Computed values

Mg$_8$Mo$_{16}$O$_{55}$Te in P1, no. 1
functional: hybrid DFT (HSE06)
atomic volume: 16 Å³/atom

Nb$_4$V$_{12}$Au$_8$C$_{11}$ in P3m1, no. 156
functional: DFT (r2SCAN)
atomic volume: 12 Å³/atom

Mg$_2$ScO$_2$(BO$_3$) in Pbam, no. 55
functional: DFT (r2SCAN)
atomic volume: 10 Å³/atom

Pr$_7$O$_8$Te$_2$ in I4mm, no. 107
functional: r2SCAN+D4
atomic volume: 22 Å³/atom

TaSbO4 in Pna21
functional: DFT (r2SCAN)
atomic volume: 14 Å³/atom
lab value: TaSbO4 (Pnna): volume = 13.37 Å³/atom (diffraction)

CuAgAl in P4/nmm, no. 129
functional: DFT (r2SCAN)
atomic volume: 15 Å³/atom

NaLi$_2$Ge$_3$SeS$_5$ in P-1, no. 2
functional: HSEsol
atomic volume: 22 Å³/atom

La$_2$O$_3$ in P6$_3$mc, no. 186
functional: DFT (r2SCAN)
atomic volume: 16 Å³/atom
lab value: La2O3 (Ia-3): volume = 18.62 Å³/atom (diffraction)

KInSe in P6$_3$mc, no. 186
functional: r2SCAN+rVV10
atomic volume: 33 Å³/atom

RhO2 in Pnma
functional: r2SCAN+rVV10
atomic volume: 11 Å³/atom

Lu$_3$ZnPO$_3$F$_2$ in R-3m, no. 166
functional: DFT (r2SCAN)
atomic volume: 14 Å³/atom

ScZrNbSi$_3$O$_{12}$ in I4$_1$md, no. 109
functional: r2SCAN0
atomic volume: 10 Å³/atom

UB$_6$O$_{12}$ in R-3, no. 148
functional: DFT (r2SCAN)
atomic volume: 15 Å³/atom

Cd$_{11}$Zn$_4$AlPTe$_{15}$ in Cm, no. 8
functional: HSEsol
atomic volume: 31 Å³/atom

ordered CdTe$_{0.5}$S$_{0.5}$ in P3m1, no. 156
functional: r2SCANh
atomic volume: 30 Å³/atom

ScPt$_4$Zn$_{11}$ in P4/mmm, no. 123
functional: DFT-PBEsol
atomic volume: 14 Å³/atom

CsTh$_2$Te$_3$ in P-3m1, no. 164
functional: DFT (r2SCAN)
atomic volume: 38 Å³/atom

Y4N2Te3 in Pnnm
functional: DFT (r2SCAN)
atomic volume: 26 Å³/atom

Mo$_{15}$N$_{16}$ in Cm, no. 8
functional: DFT (r2SCAN)
atomic volume: 10 Å³/atom

BaMg$_3$Al$_2$Ge$_2$O$_{10}$F$_2$ in C2, no. 5
functional: hybrid DFT (HSE06)
atomic volume: 13 Å³/atom

LiAg$_2$SbSeS$_3$ in Cm, no. 8
functional: r2SCAN+rVV10
atomic volume: 24 Å³/atom

La$_6$IrO$_{12}$ in R-3, no. 148
functional: DFT (r2SCAN)
atomic volume: 16 Å³/atom

Cs$_5$Y$_6$CuSe$_6$S$_6$ in P321, no. 150
functional: r2SCAN+rVV10
atomic volume: 30 Å³/atom

CaUZr$_{22}$O$_{24}$N$_{16}$ in Pm, no. 6
functional: r2SCANh
atomic volume: 14 Å³/atom